Calculated properties

DFT-PBEsol run on In2Cu3Sb [Amm2] finished: calculated energy band gap = 0.0 eV
DFT-r2SCAN run on Al3Mn4Hf2 [P-3m1], spins ferromagnetic finished: calculated energy band gap = 0.0 eV
DFT-PBEsol run on InCsI3 [R-3], -0.75% biaxial strain in the (0001) plane finished: calculated energy band gap = 0.0 eV
DFT-HSE06 run on ε-FeSi [P213] finished: calculated energy band gap = 1.5 eV [experimental value: band gap = 0.07 eV (cubic B20, single crystal, infrared reflectivity)]